cubic perovskite RbHgF3 (Pm-3m): calculated and measured properties

Volume
- calculated, PBE0: 18.99 Å³/atom
- calculated, r²SCAN+rVV10: 18.4 Å³/atom
- calculated, SevenNet-0 (machine-learned potential): 19.88 Å³/atom
- calculated, DFT-PBEsol: 18.75 Å³/atom
- calculated, DFT-PBE: 19.72 Å³/atom
- calculated, DFT-r2SCAN: 18.71 Å³/atom
- expt.: 17.86 Å³/atom (diffraction)

Lattice constant a
- calculated, DFT-r2SCAN: 4.552 Å
- expt.: 4.47 Å